At the r2SCAN level, the PdNi$_2$Sn$_4$ (001) surface [C2/m, #12] (10.1 Å thick film) shows a density of electronic states g(E) within roughly 0.2 eV on either side of the Fermi level of 0.546 states/eV per atom.
According to PBEsol, NbMoPd$_4$ [Pmmm, #47] has an enthalpy of formation of -0.30 eV/atom.
Measurements on GeBi2Te4 (alloy, R-3m) find a formation enthalpy of -114 kJ/mol (quantitative DTA). According to PET-OMat-S (machine-learned potential), GeBi$_2$Te$_4$ [I$\bar{4}$m2, #119] has an enthalpy of formation of -0.05 eV/atom.
According to r2SCAN, a neutral Sn vacancy (VSn) in SnSi$_5$CGe$_5$ [Pmm2, #25] (supercell size: 48 atoms) has an average outward displacement of the defect's nearest neighbors of -0.396 Å and a max. displacement of host atoms of 0.573 Å.
According to LDA, YInGa$_2$Al$_2$N$_6$ [C2, #5] has an electron band mass of 0.24 m_0.
At the evGW0@r2SCAN level, a Re-for-Si substitution (ReSi) in chalcopyrite magnesium silicon phosphide (1 of 8 replaced) shows a computed E$_{LUMO}$ − E$_{HOMO}$ of 0.666 eV.
According to r2SCAN, a neutral Nb vacancy (VNb) (site 2 of 3) in ZrNb$_3$C$_3$ [R3m, #160] (supercell size: 28 atoms) has a density of electronic states g(E) within roughly 0.4 eV on either side of the Fermi level of 0.474 states/eV per atom.
According to HSE06, the MoPtPdNi (110) surface [P4mm, #99] (7.7 Å thick film) has a vacuum work function of 4.72 eV.